Computed values

- NiPSe3 [C2/m]: r2SCAN+rVV10 ΔEf -0.28 eV per atom
- In2TeO6 [P321]: HSE06 theoretical direct band gap 3.09 eV, theoretical band gap including spin-orbit coupling 3.09 eV
- ilmenite-type CdGeO3: r2SCAN ε∞ (r2SCAN) 4.27
- CdHf4N3 [P63/mmc]: r2SCAN bulk modulus 189 GPa
- Zn16Ga8AsO16N7 [Pm]: B3LYP theoretical energy gap 2.07 eV
- Co3Ir5 intermetallic [C2/c], dilute Ba dopant: r2SCAN ΔH_sol(Ba) 4.49 eV, dissolution energy of barium at saturation 5.57 eV, change in supercell volume due to one Ba atom 13.9 Å³
- MoSeS [P-3m1], F_S: the study of a defect in HSE06 (with r2SCAN+rVV10's lattice and size correction) depth of the defect donor level from the conduction band edge (HSE06 hybrid functional) 0.83 eV, depth of the deepest CTL from the closest band edge (HSE06 hybrid functional) 0.49 eV
- CuZn2GaTe4 [I-42m], Co on Ga's site: r2SCAN, against HSE06's band edges acceptor level above the VBM 0.17 eV, deepest defect transition level, from the nearer of the VBM and CBM 0.17 eV
- Nb3Zn3C (niobium zinc carbide) [Fd-3m]: r2SCAN minimum anti-site pair energy 3.63 eV
- BiScO4 (bismuth scandium oxide) [Cmmm]: r2SCAN+rVV10 interband spacing to the next-higher band at the electron band edge 4.50 eV, smallest energy separation to the next band among states near the valence band maximum 0.51 eV, hole effective mass in the lightest direction 1.41 m₀, largest principal effective mass of holes 2.15 m₀, depth of the highest opposite-spin valence state below the valence band maximum 0.00 eV, VB1–VB2 splitting at the VBM 0.60 eV
- Zr2Rh5ZnB2 (zirconium rhodium zinc boride) [P4/mbm]: r2SCAN elongation of the Wulff polyhedron 1, Wulff shape flatness 1.05, percentage of total facet area from the dominant form in the equilibrium morphology 40 %, Wulff-shape surface energy Σγ_hkl A_hkl/ΣA_hkl 2.26 J/m2, ΔEf (5 nm particle) -0.599 eV per atom, ECS sphericity 0.96
- Ruddlesden-Popper Ba2PbO4 [I4/mmm]: HSE06 theoretical direct band gap 3.11 eV, theoretical band gap including spin-orbit coupling 2.42 eV; vs experiment: optical gap = 1.45 eV (from a Tauc plot, at an unstated temperature, by diffuse reflectance, on a powder)
- Ga2Te3 (gallium telluride) [Cc]: G0W0 with spin-orbit coupling theoretical energy gap 1.44 eV; vs experiment: Ga2Te3 (defect zincblende, F-43m): band gap = 1.35 eV
- V6CrGe [Pm-3]: r2SCAN highest magnetic moment on any atom 1.86 μB, Js 0.01 T, absolute value of the spin polarization at EF 21 %, energy of the lowest non-ferromagnetic order relative to the ferromagnetic state 96 meV per magnetic atom
- wurtzite InAs [P63mc]: HSE06+D3 ΔEf -0.28 eV per atom; vs experiment: InAs (F-43m): formation enthalpy = -58.6 kJ/mol, or -0.304 eV/atom (298 K)
- ScTi2N3 (scandium titanium nitride) [Immm]: r2SCAN, harmonic lowest optical phonon frequency ω_opt(Γ) in r2SCAN (< 0 if imaginary) 217 cm^-1, highest optical phonon frequency at the Gamma point calculated with r2SCAN without LO/TO splitting 607 cm^-1, lowest cell-doubling phonon frequency (r2SCAN, negative if imaginary) 153 cm^-1, frequency of the most unstable phonon mode from r2SCAN (negative, or 0 if all modes are stable) 0 cm^-1, maximum phonon frequency (r2SCAN) 654 cm^-1, ⟨ωph⟩ (r2SCAN) 393 cm^-1